Simulation summary

When B27 TiSi ((100)-plane biaxial strain: -2.4%) is calculated with DFT-PBE, the volume per atom is 14.6 Å3/atom.
When InGaO3 in #140 (P = 12 GPa) is calculated with SevenNet-l3i5 (machine-learned potential), the volume per atom is 10.4 Å3/atom. As measured, InGaO3 (P63/mmc) at ambient pressure has a volume of 11.42 Å³/atom (diffraction).
We ran MACE-MPA-0 (machine-learned potential) on ordered Hf0.5Zr0.5Se2 in #11 (remark: doubtful: it relaxed to a cell whose proportions differ from the given one's by over 8%) and found that its volume per atom is 31.3 Å3/atom.
We ran PET-MAD-S 1.6 (machine-learned potential) on ordered Ga0.2Al0.8P in #119 and found that its volume per atom is 20.5 Å3/atom.
When Ge2BiSbTe5 in Cm is calculated with MACE-MPA-0 (machine-learned potential), the volume per atom is 33.0 Å3/atom.
When ordered GaP0.5As0.5 in #46 is calculated with DFT-PBEsol, the volume per atom is 21.3 Å3/atom.
When ordered ScIn0.5Ga0.5O3 in #146 (uniaxial [1-100] strain of -1.5%) is calculated with PET-OMAD-S (machine-learned potential), the volume per atom is 11.4 Å3/atom.
When Na2NiO2 in #11 is calculated with SevenNet-l3i5 (machine-learned potential), the volume per atom is 12.4 Å3/atom. Experimentally, Na2NiO2 (Cmc21) has a volume of 11.84 Å³/atom (diffraction).
When SnC3Si in R3m (at 4 GPa) is calculated with MACE-MPA-0 (machine-learned potential), the volume per atom is 11.6 Å3/atom.
We ran PET-OMat-S+D3(BJ) (machine-learned potential) on LuAgSe2 in #19 and found that its volume per atom is 22.9 Å3/atom.
We ran DFT-PBEsol on YCo2Pb2 in I4/mmm and found that its volume per atom is 20.3 Å3/atom.
We ran CHGNet 0.3.0 (machine-learned potential) on K2SeOF4 in Cmcm and found that its volume per atom is 17.1 Å3/atom.